First-principles data

formula, space group, method, average volume per atom [Å³/atom], experimental value
FeWS3Se, "P3m1, #156", rev-vdW-DF2, 18, -
B4N3P, "Cm, #8", DFT-r2SCAN, 7, -
Zr2N2S, P63/mmc, DFT-r2SCAN, 15, volume 14.47 Å³/atom (diffraction)
LuTl3, "Pm-3m, #221", PET-OMAD-S (machine-learned potential), 25, volume 25.18 Å³/atom (diffraction)